First-principles data

marcasite ferrous disulfide (+2% biaxial strain in the (001) plane, other dimensions held) was studied in DFT-PBE, where its calculated band gap equals 0.73 eV. Within HSE06@PBE, orthorhombic O4SbTa (Cmmm, no. 65) is found to have a calculated band gap of 2.07 eV. As measured, O4SbTa (phase not stated) has a band gap of 3.7 eV (powder). Within revTPSS, orthorhombic Ba2BiNbO6 (Amm2, no. 38) (at 2.5 GPa) is found to have a calculated band gap of 0.00 eV. Measurements on Ba2BiNbO6 (double perovskite, R-3) find a band gap of 2.8 eV (film, 300 K, UV-vis-NIR absorption). trigonal ordered Ga0.5Al0.5N (P3m1, no. 156) (+0.5% biaxial strain in the (0001) plane) was studied in HSE06@PBE, where its calculated band gap equals 3.93 eV. Within DFT-PBE, CaIn2Si2 (P4mm) is found to have a calculated band gap of 0.00 eV. Within GLLB-SC, tetragonal zirconium(IV) selenide (P42/nmc, no. 137) is found to have a calculated band gap of 1.13 eV. Measurements on ZrSe2 (P-3m1) find a band gap of 1.18 eV. monoclinic ordered In0.5Al0.5S0.75Se0.25 (Pm, no. 6) was studied in GW (G0W0@PBE), where its calculated band gap equals 2.06 eV. Within GW (G0W0@PBE), InGaSeTe (R3m) is found to have a calculated band gap of 0.00 eV. Within DFT-PBEsol, rhombohedral ordered In0.5GaAl0.5O3 (R3, no. 146) (+1.5% uniaxial strain along [0001]) is found to have a calculated band gap of 2.59 eV. Within DFT-PBE, tetragonal LaNi2P2 (I4/mmm, no. 139) (+2% uniaxial strain along [110], other dimensions held) is found to have a calculated band gap of 0.00 eV. When unstrained LaNi2P2 (I4/mmm) is measured, the band gap is 0 eV (metallic, no gap). Within MS2, monoclinic ordered Si2.5Ge0.5N4 (Pm, no. 6) (+4.5% biaxial strain in the (001) plane, other dimensions held) is found to have a calculated band gap of 3.34 eV. monoclinic ordered Ta0.25Nb0.75Se2 (P2/m, no. 10) (+0.5% biaxial strain in the (100) plane) was studied in GFN1-xTB (tight binding), where its calculated band gap equals 0.00 eV. Within DFT-PBEsol, trigonal CdCrSTe (P3m1, no. 156) is found to have a calculated band gap of 0.00 eV. LiNbO3 (P4mm) was studied in DFT-HSE06, where its calculated band gap equals 3.31 eV. Experimentally, LiNbO3 (R3c) has a band gap of 4.09 eV (UV absorption edge). monoclinic HfO8SiSn2 (C2, no. 5) was studied in DFT-PBEsol, where its calculated band gap equals 3.08 eV. Within DFT-PBEsol, monoclinic ordered Ga1.5Al0.5NSb (Cm, no. 8) is found to have a calculated band gap of 0.00 eV.